We ran TM on tetragonal FeCo<sub>2</sub>Ge (space group P4/mmm) (+1.6% biaxial strain in the (001) plane) and found that its magnetization M is 1.38 Bohr magnetons per atom. Experimentally, unstrained FeCo2Ge (full-Heusler, Fm-3m) has a saturation moment per atom of 1.435 μB.

When tetragonal CrPt<sub>9</sub>Au<sub>2</sub> (space group P4/mmm) (on the lattice of CrPt9Cu2) is calculated with r2SCAN, the magnetization M is 0.28 Bohr magnetons per atom.

When tetragonal Hf<sub>2</sub>Ir<sub>2</sub>Co<sub>2</sub>InSn (space group P-4m2) is calculated with r2SCAN, the magnetization M is 0.38 Bohr magnetons per atom.

When tetragonal YbFeIn<sub>5</sub> (space group P4/mmm) is calculated with SCAN+rVV10 (remark: not the ground state; 4f moments left out), the magnetization M is 0.28 Bohr magnetons per atom.

When ScCo (space group Cmcm) (on the lattice of YCo) is calculated with PBEsol, the magnetization M is 0.19 Bohr magnetons per atom.

We ran HSEsol on In2CuVS4 (space group Amm2) and found that its magnetization M is 0.25 Bohr magnetons per atom.

When tetragonal FeCo<sub>2</sub>Sn (space group P4/mmm) (-1.6% biaxial strain in the (001) plane) is calculated with PBEsol, the magnetization M is 1.25 Bohr magnetons per atom. Measurements on FeCo2Sn (Fm-3m) find a saturation moment per atom of 1.295 μB (film, 5 K, magnetometry).

When rhombohedral ZrMnZn<sub>3</sub>Hg (space group R3m) (+0.8% uniaxial strain along [0001]) is calculated with PBEsol, the magnetization M is 0.21 Bohr magnetons per atom.

When wolframite-type NiMoO<sub>4</sub> (space group P2/c) (at 20 GPa) is calculated with r2SCAN, the magnetization M is 0.33 Bohr magnetons per atom.

When tetragonal CrPt<sub>5</sub> (space group P4/mmm) is calculated with mBEEF, the magnetization M is 0.41 Bohr magnetons per atom.

When tetragonal Mn<sub>4</sub>Co<sub>2</sub>GaSi (space group P-4m2) is calculated with r2SCAN, the magnetization M is 1.63 Bohr magnetons per atom.

We ran r2SCAN on tetragonal ZnV<sub>2</sub>O<sub>4</sub> (at 6 GPa) and found that its magnetization M is 0.00 Bohr magnetons per atom.

We ran LDA on orthorhombic FeCo<sub>5</sub> (space group Cmmm) and found that its magnetization M is 1.72 Bohr magnetons per atom.

When triclinic C<sub>20</sub>H<sub>16</sub>Br<sub>4</sub>FeS<sub>8</sub>Se<sub>8</sub> (space group P-1) (-2.4% biaxial strain in the (010) plane) is calculated with r²SCAN+D3(BJ), the magnetization M is 0.08 Bohr magnetons per atom.

We ran BEEF-vdW on monoclinic CoRu<sub>5</sub>Sn<sub>6</sub> (space group C2/m) and found that its magnetization M is 0.29 Bohr magnetons per atom.

When Cr3Au (space group Pm-3n) (on the lattice of V3Au) is calculated with HSE03, the magnetization M is 2.23 Bohr magnetons per atom.

We ran PBEsol on UPt (space group Cmcm) (+3.6% biaxial strain in the (001) plane, other dimensions held) (remark: doubtful: a label or description may not fit the structure that was computed) and found that its magnetization M is 0.62 Bohr magnetons per atom. In the lab, unstrained UPt (CrB type, Cmcm) shows a saturation moment per atom of 0.1 μB (approximate, magnetization).

When cubic TaNi<sub>7</sub> (space group Fm-3m) is calculated with r²SCAN-L (remark: doubtful), the magnetization M is 0.24 Bohr magnetons per atom.

When tetragonal Sm<sub>2</sub>ZnSi (space group P4/mmm) is calculated with PBEsol+SOC, the magnetization M is 2.89 Bohr magnetons per atom.

We ran rMS-RPBEl on tetragonal LiFePb<sub>2</sub>O<sub>6</sub> (space group I4/m) and found that its magnetization M is 0.18 Bohr magnetons per atom.

We ran LDA on cubic CrAlF<sub>6</sub> (space group Fm-3m) and found that its magnetization M is 0.38 Bohr magnetons per atom.

When tetragonal NdOI (space group P4/nmm) is calculated with rVV10, the magnetization M is 1.00 Bohr magnetons per atom.

We ran r2SCAN on rhombohedral Hf<sub>2</sub>Mn<sub>3</sub>Fe (space group R-3m) and found that its magnetization M is 0.92 Bohr magnetons per atom.

When rhombohedral YCr<sub>2</sub>AlO<sub>6</sub> (space group R3) (R3 order with 62% unlike pairs) is calculated with PBEsol (remark: not the ground state), the magnetization M is 0.60 Bohr magnetons per atom.